DFT results

We ran GGA-PBE on pilsenite (Bi4Te3) and found that its net moment is 0.00 μB per atom.
When the potassium copper gold fluoride K2CuAuF6 [I4/mmm, No. 139] is calculated with r²SCAN, the density is 4.91 g/cm³, the cohesive energy is 3.51 eV/atom and the states at Fermi level is 0.05 per eV per atom.
When Cs2CrI4 [P-1] is calculated with r2SCAN+rVV10, the largest atomic moment is 3.71 μB, the magnetisation is 0.00 T and the lead of parallel spins over the best other order is -3.8 meV per magnetic atom.
When Mn2CoNi intermetallic [P4/mmm, No. 123] is calculated with GGA-PBE, the density is 7.80 g/cm³, the energy above competing phases is 76 meV/atom, the cohesive energy is 4.41 eV/atom and the states at Fermi level is 0.66 per eV per atom.
We ran r2SCAN+rVV10 on NbON [Pmmn, No. 59] and found that its density is 5.73 g/cm³ and its cohesive energy is 6.70 eV/atom.
When Lu2AuS2F3 [R-3m, No. 166] is calculated with HSE06, the calculated band gap is 3.62 eV.
When Sc3Hf intermetallic [Pm-3m, No. 221] is calculated with GGA-PBE, the density is 5.50 g/cm³, the energy above competing phases is 77 meV/atom, the cohesive energy is 4.62 eV/atom and the states at Fermi level is 1.71 per eV per atom.
When C5H8O4Se3 [P1, No. 1] is calculated with r2SCAN+D3, the energy of formation is -0.35 eV per atom.
When the silver manganese fluoride AgMnF4 [R-3, No. 148] is calculated with GGA-PBE, the energy of formation is -1.93 eV per atom.
When the protactinium iron antimonide Pa2FeSb4 [P-4m2, No. 115] is calculated with r2SCAN+rVV10, the net moment is 0.00 μB per atom.
When RuP4H4 [I222] is calculated with r²SCAN, the energy of formation is -0.25 eV per atom.
We ran r2SCAN+U on the sodium manganese chromium oxide NaMnCrO4 [Imma, No. 74] and found that its energy of formation is -2.07 eV per atom.
When Zr5O8Se2 [I-4m2] is calculated with HSE06, the calculated least direct gap is 2.26 eV.
We ran GGA-PBEsol on LuSc2Hf6 intermetallic [R3m, No. 160] and found that its energy of formation is 0.03 eV per atom.
We ran r²SCAN on TbPt3Ge4 [C2/m] (remark: 4f moments left out) and found that its net moment is 0.00 μB per atom.
When BiOBr (P4/nmm) is measured, the volume is 20.64 Å³/atom (diffraction). We ran optB86b-vdW on matlockite-type BiOBr and found that its volume is 21.2 Å³ per atom.
When the lithium magnesium nitride Li5Mg3N4 [P-43m, No. 215] is calculated with r²SCAN, the density is 2.24 g/cm³, the energy above competing phases is 89 meV/atom, the cohesive energy is 3.28 eV/atom and the states at Fermi level is 0.40 per eV per atom.
When CaZn(CN)4 [P4/nbm, No. 125] is calculated with r²SCAN, the energy of formation is -0.08 eV per atom.
We ran r2SCAN+rVV10 on CsK4Cl5 [Pmmn] and found that its net moment is 0.00 μB per atom.
We ran r²SCAN on LuScO3 [R3c] and found that its net moment is 0.00 μB per atom.
We ran r²SCAN on the lanthanum molybdenum nitride La3MoN5 [I4/mcm, No. 140] and found that its energy of formation is -1.39 eV per atom.
When Cs2La3YCl14 [P21/m] is calculated with r2SCAN+rVV10, the density is 3.46 g/cm³, the energy above competing phases is 25 meV/atom and the cohesive energy is 4.59 eV/atom.
When Rb7Br9 [P2/m] is calculated with HSE06, the calculated band gap is 3.07 eV.
As measured, GaTaO4 (P2/c) has a band gap of 4.61 eV (powder, diffuse reflectance). We ran HSE06 on the gallium tantalum oxide GaTaO4 [C2/m, No. 12] and found that its calculated band gap is 5.83 eV.
When RbLa(O2)2 [I4/mcm] (no spin) is calculated with HSE06, the energy of formation is -1.71 eV per atom.
Measurements on InI2 (Pnna) find a density of 4.71 g/cm³ (298 K). We ran r2SCAN+rVV10 on the indium iodide InI2 [P-3m1, No. 164] and found that its density is 5.48 g/cm³, its energy above competing phases is 100 meV/atom, its cohesive energy is 2.33 eV/atom and its states at Fermi level is 0.70 per eV per atom.
When the copper magnesium sulfide Cu3MgS4 [P-4m2, No. 115] is calculated with r2SCAN+rVV10, the volume is 18.3 Å³ per atom.
When Ta5Ni4Os3 [P4/mmm] is calculated with r²SCAN, the shear modulus is 99 GPa and the Young's modulus is 265 GPa.
When KNaSe2 [P63/mmc] is calculated with r2SCAN+rVV10, the density is 3.07 g/cm³, the energy above competing phases is 34 meV/atom and the cohesive energy is 2.90 eV/atom.
We ran r2SCAN+U on CaCo4O5 [I-4] and found that its largest atomic moment is 2.44 μB, its magnetisation is 0.00 T and its lead of parallel spins over the best other order is -66 meV per magnetic atom.
When SrBiO2Cl [P21/m, No. 11] is calculated with r2SCAN+rVV10, the volume is 21.4 Å³ per atom.
When the manganese osmium oxide MnOsO4 [P21/c, No. 14] is calculated with r2SCAN+U, the volume is 10.7 Å³ per atom.